Within PBEsol, ordered Mg0.5Cd0.25Zn0.25O (P-4m2) (under 6 GPa) is found to have a V/N of 12.3 A^3/atom. Within LDA, Zn2HfO4 (Cmmm) is found to have a V/N of 11.3 A^3/atom. Within HSE06, ordered Mg0.5Zn0.5GeAs2 (Pc) is found to have a V/N of 23.8 A^3/atom. ordered ZnS0.75Te0.25 (R3m) (-4.5% [0001] uniaxial strain) was studied in PET-OMAD-S (machine-learned potential), where its V/N equals 20.8 A^3/atom. In experiments on unstrained WCo3 (P63/mmc), the volume is 11.69 Å³/atom (diffraction). χ-WCo3 (-1% [0001] uniaxial strain) was studied in PET-OMat-S (machine-learned potential), where its V/N equals 11.5 A^3/atom. YAl2S3 (P-3m1) was studied in PET-OMat-S (machine-learned potential), where its V/N equals 18.2 A^3/atom. Experimentally, unstrained ZnO (P63mc) has a volume of 11.90 Å³/atom (298 K, diffraction). B1 ZnO (+1.5% (110) biaxial strain) was studied in r2SCAN, where its V/N equals 10.0 A^3/atom. Within PBEsol, CrRu2Ga (Fm-3m) is found to have a V/N of 13.0 A^3/atom. Li2SrSe2 (P-3m1) was studied in WC, where its V/N equals 22.9 A^3/atom. KCdCl2Br (P4/mmm) was studied in PBEsol, where its V/N equals 28.9 A^3/atom. Sr3GaO (Pm-3m) was studied in LDA, where its V/N equals 25.1 A^3/atom. Within r2SCAN+rVV10, Cs2NiF5 (P4/mmm) is found to have a V/N of 20.2 A^3/atom. Within PET-MAD-S 1.6+D3(BJ) (machine-learned potential), K2MgH3F (Immm) (under 4.5 GPa) is found to have a V/N of 13.4 A^3/atom. In the lab, unstrained Se (P3121) shows a volume of 27.26 Å³/atom (diffraction). trigonal Se (+0.75% [1-100] uniaxial strain) was studied in r2SCAN+D3(BJ) (remark: doubtful: it relaxed to a cell whose proportions differ from the given one's by over 8%), where its V/N equals 27.2 A^3/atom. Within PBEsol, ScNaTe2 (R3m) is found to have a V/N of 31.2 A^3/atom. NiAs-type BaO (+1% (10-10) biaxial strain) was studied in PBEsol, where its V/N equals 20.1 A^3/atom.